Formula & Space group & System & Functional & Result & expt. \\
\hline
Ag3CuNb8 & I4mm, tetragonal & - & PET-OMAD-S (machine-learned potential) & formation energy per atom 0.1 eV per atom & - \\
molybdenum triselenide & P6_322, hexagonal & - & MS0 & mean atomic volume 23 Å³/atom & - \\
ScInSb2S6 & R3m & -3% biaxial strain in the (0001) plane & r2SCAN+rVV10 & wavenumber of the lowest-lying optical phonon at the Brillouin zone centre (negative if imaginary) 19.13 cm-1 & - \\
ScI3 & R-3 & -3% biaxial strain in the (0001) plane & r2SCAN+D3(BJ) & lattice parameter a 6.974 Å; c-axis lattice parameter 20.75 Å; mass density 4.851 g/cm^3; mean nearest-neighbour distance 2.864 Å; shortest center-to-vertex distance in the I coordination polyhedron 2.864 Å; maximum distance from I to its first-shell neighbors 2.864 Å & unstrained ScI3 (BiI3 type, R-3): a = 7.149, c = 20.401 Å; unstrained ScI3 (R-3): density = 4.65 g/cm³ \\
MnBeZn2O4 & I-42m & - & hybrid DFT (HSE06) & calculated band gap Eg 2.2 eV & - \\
Pt2V & Cmcm, orthorhombic & - & hybrid DFT (HSE06) & mean atomic volume 14 Å³/atom & Pt2V (Immm): volume = 14.39 Å³/atom (diffraction) \\
BClMg2N2 & C2/c, monoclinic & at the lattice parameters of Mg2BN2Br & WC & calculated band gap Eg 3.1 eV & - \\
IrBiSe & P213 & - & DFT (r2SCAN) & mean atomic volume 21 Å³/atom & - \\
magnesium germanium nitride & I-42d, tetragonal & biaxial ε∥ = -3.6%, (110) plane & DFT (LDA) & calculated Eg^dir 2.988 eV & MgGeN2 (Pna21): band gap = 4.28 eV (film, optical transmittance) \\
wolframite-type gallium orthotantalate & - & uniaxial [100] strain of -1% & MACE-MPA-0 (machine-learned potential) & E(ε) − E(0) 0.685 meV atom⁻¹; longitudinal stress in uniaxial tension (+) or compression (−) -1.992 GPa & - \\
Ag5Zn & P4/mmm, tetragonal & - & PET-OMAD-S (machine-learned potential) & formation energy per atom 0.0 eV per atom & - \\
Ca2S3Y & P-3m1, trigonal & - & DFT (r2SCAN) & D(E) averaged from about 0.2 eV below to about 0.2 eV above EF 0.220 states/eV per atom & - \\
BBrMg2N2 & C2/c, monoclinic & - & B3LYP & calculated Eg^dir 5.555 eV & - \\
Cs2F6RbSb & Fm-3m, cubic & - & hybrid DFT (HSE06) & wavenumber of the lowest-lying optical phonon at the Brillouin zone centre (negative if imaginary) -80.55 cm-1 & - \\
ordered Ga0.5Al0.5BP2 & Pm, monoclinic & biaxial ε∥ = -1.6%, (100) plane & hybrid DFT (HSE06) & mean atomic volume 15 Å³/atom & - \\
ordered CsLiCdSe1.5S0.5 & C2, monoclinic & - & r2SCAN+D3(BJ) & direction-averaged hole mass mh (harmonic mean) 0.709 m_0 & - \\
N4NbTiW2 & Amm2, orthorhombic & - & r2SCAN+SOC & formation energy per atom -1.0 eV per atom & - \\
CdLiRbTe2 & I-4m2, tetragonal & - & revM11 & calculated band gap Eg 6.2 eV & - \\
Al2Mg6Sr & P4/mmm, tetragonal & - & vdW-DF-cx & calculated band gap Eg 0.0 eV & - \\
Mg4NiSc4Zn & Cmmm, orthorhombic & - & DFT (PBEsol) & D(E) averaged from about 0.2 eV below to about 0.2 eV above EF 0.811 states/eV per atom; Hill shear modulus 27.66 GPa; modulus of elasticity (Hill average) 71.20 GPa; isotropic Poisson ratio (VRH) 0.287; longitudinal sound speed in the polycrystalline material 5.312 km/s; S-wave velocity of the polycrystalline material 2.904 km/s & - \\
Au2S2SiTe2Zn & C2, monoclinic & - & hybrid DFT (HSE06) & wavenumber of the lowest-lying optical phonon at the Brillouin zone centre (negative if imaginary) 25.00 cm-1 & - \\
Ni6TiZn & Cmmm, orthorhombic & - & DFT (r2SCAN) & formation energy per atom -0.2 eV per atom & - \\
Ca2HgO3 & R-3m & on the lattice of Cd2HgO3 & r2SCAN+D3(BJ)-ATM & calculated band gap Eg 2.7 eV & - \\
Be2Nb & P6/mmm, hexagonal & - & DFT (PBEsol) & ρ × λ (directional average) 11.72 10⁻¹⁶ Ω m²; ab-plane ρ × λ 23.56 10⁻¹⁶ Ω m²; ρλ product along [001] 5.849 10⁻¹⁶ Ω m²; isotropic Poisson ratio (VRH) 0.182; longitudinal sound speed in the polycrystalline material 7.977 km/s; S-wave velocity of the polycrystalline material 4.973 km/s & - \\